First-principles data

Calculations on BeMg2Se2Te in P3m1 (temperature: 300) with Boltzmann equation in PET-MAD, on a structure that the potential relaxed and DFT didn't yield a ratio of coherences' conductivity κ_C to total lattice thermal conductivity at 300 K (Boltzmann equation, machine-learned force field) of 0.35 %, a proportion of heat-carrying phonon scattering due to 4-phonon interactions at 300 K (Peierls-Boltzmann equation, machine-learning force field) of 13.6 %, a thermal-conductivity-weighted median phonon mean free path at 300 K from the BTE with a machine-learning interatomic potential of 78.8 nm, a lattice thermal conductivity κ_a at 300 K (Boltzmann transport, ML potential) of 22.24 W/mK, a κ_ph,b (300 K, MLIP + BTE) of 22.24 W/mK and a MLIP-based BTE lattice thermal conductivity along c at 300 K of 14.85 W/mK.
With r2SCAN+rVV10, we obtain for the (010) surface of FeAsSe in P21/c (no spin) a γ_surf of 1.41 J/m^2.
With HSE, we obtain for ZnIn4ON4 in R3m a computed smallest direct band-gap energy E_g,dir of 0.49 eV.
Calculations on Co3Ge2 in Pnma with r²SCAN yield a G of 81 GPa and a Young's modulus E of 208 GPa.
With PBE0, we obtain for Ba2CN2O3Si in R-3c (nonmagnetic calculation) a formation energy from the elements of -2.12 eV/atom.
With Boltzmann equation in r2SCAN+rVV10, we obtain for Be3PoTe2 in Imm2 a r2SCAN BTE coherent share of κ_lat at 300 K of 0.17 %, a lattice thermal conductivity anisotropy ratio κ_max/κ_min at 300 K (BTE, r2SCAN) of 1.49, a lowest principal lattice thermal conductivity at 300 K from the phonon Boltzmann equation with r2SCAN force constants of 30.26 W/mK, a mean relative spectral width of the phonon modes at 300 K from Boltzmann transport theory at the r²SCAN level of 0.30 % and an average lattice thermal conductivity at 300 K (r2SCAN+rVV10) of 35.7 W/mK.
Calculations on GaLiPd in P-3m1 with GGA-PBEsol yield a resistivity ρ at 300 K of 8.4 μΩ cm.
With r2SCAN+rVV10, we obtain for AgAsSr in P63/mmc a magnetic moment per atom of 0.00 Bohr magnetons per atom.
Calculations on Ga5In2Sb3Te6 in F222 with HSE yield a magnetic moment per atom of 0.00 Bohr magnetons per atom.
With r²SCAN, we obtain for NbIn4S2 in P-3m1 (spin-orbit: if heavy) a ρ(300 K) for 8 nm × 8 nm wire (r2SCAN, SOC-corrected where applicable) of 37.6 μΩ cm.
With r²SCAN, we obtain for Al3CsSb2Sn in Ama2 an average volume per atom of 32.5 Å³ per atom.
Calculations on MgSe8Zn7(331) surface in F-43m with r²SCAN yield a γ_surf of 0.58 J/m^2.
With r²SCAN, we obtain for sulvanite-type copper vanadium selenide (temperature: 300) a highest principal lattice thermal conductivity (LTC) at 300 K from an r2SCAN phonon BTE calculation of 7.34 W/mK, an isotropic average of the lattice thermal conductivity tensor at 300 K without isotopic disorder (phonon Boltzmann equation, r2SCAN meta-GGA) of 7.51 W/mK, a four-phonon scattering fraction for heat-carrying modes at 300 K from the Boltzmann transport equation with r2SCAN of 12.5 %, a κ-weighted median phonon MFP (r2SCAN, BTE, 300 K) of 114.0 nm, a lattice thermal conductivity along the a axis at 300 K from the Boltzmann transport equation with r2SCAN of 7.34 W/mK and a b-axis lattice thermal conductivity at 300 K from the Boltzmann transport equation with r2SCAN of 7.34 W/mK. In the lab, it shows a thermal conductivity of 7.07 W/(m K) (polycrystal, 99% dense, 323 K, less the electrons' part, laser flash with Dulong-Petit heat capacity).
With HSE, we obtain for Ba4HfO12Ti3 in I4mm a computed E_g of 3.64 eV.
Calculations on Ba5Pd4S(010) surface in Immm with r²SCAN yield an E_vac − E_F of 2.03 eV.
Calculations on NiZnSi in P4/nmm with linear response in r2SCAN yield an electron-phonon mass enhancement parameter λ of 0.50.